Crystal; Space group; Case; Theory; Remark; Average volume per atom [Å3/atom]; measured
AuCu; Pm3̄m, #221; -; EAM (force field); -; 14.5; AuCu (P4/mmm): volume 14.39 Å³/atom (diffraction)
Ti₃VO₈; Immm, #71; -; PET-OMat-S (machine-learned potential); -; 10.6; -
Cr₆WSi; Pm3̄, #200; -; r2SCAN+rVV10; -; 12.0; -
LaTiNO2; Pmma; -; DFT (PBEsol); -; 12.1; -
SrTi2ZrO6; P4/mmm; -; SevenNet-0 (machine-learned potential); -; 11.9; -
Mg₂AgGaTe₃Se; Cm, #8; Cm ordered phase, 67% dissimilar pairs; r2SCAN meta-GGA; -; 30.4; -
HF3; P21/m; -; rev-vdW-DF2; doubtful; 12.0; -
Mo3PtB4; Pmmm; +0.5% uniaxial strain along [100]; PET-OMat-S (machine-learned potential); -; 10.5; -
WNi₂; Cmcm, #63; (001)-plane biaxial strain: +2%; r2SCAN meta-GGA; -; 12.5; -
MgPd₄Zn₂Ga; Amm2, #38; -; r2SCAN meta-GGA; -; 14.5; -
Hf5Zr3Pt2Cu2; Cm; at 4.5 GPa; PET-MAD-S 1.6 (machine-learned potential); -; 18.5; -
ScAu2Zn; Fm-3m; -; mBEEF; -; 17.2; -